formula & symmetry & theory & calculated energy band gap [eV] & measured \\
\hline
Ag$_{16}$Ga$_8$Al$_8$TeSe$_{31}$ & P1, No. 1 & HSEsol & 1.75 & - \\
Cu$_4$ZrTe$_4$ & I$\bar{4}$2m, No. 121 & optB86b-vdW & 1.19 & - \\
MnGaGe & P4/nmm, No. 129 & r2SCAN & 0.00 & - \\
Mg$_3$In$_2$Se$_6$ & R3, No. 146 & DD-r2SCANH with spin-orbit coupling & 2.51 & - \\
RbCuO & I4/mmm, No. 139 & HSE06 & 2.78 & - \\
GaGe & F-43m & r2SCAN & 0.00 & - \\
Ba6Bi13Se26 & Pm & r2SCAN+rVV10 & 0.00 & - \\
α-Zn$_3$V$_2$O$_8$ & - & DD-RSH-CAM with spin-orbit coupling & 5.76 & band gap 2.96 eV (powder, UV-vis absorption edge with integrating sphere) \\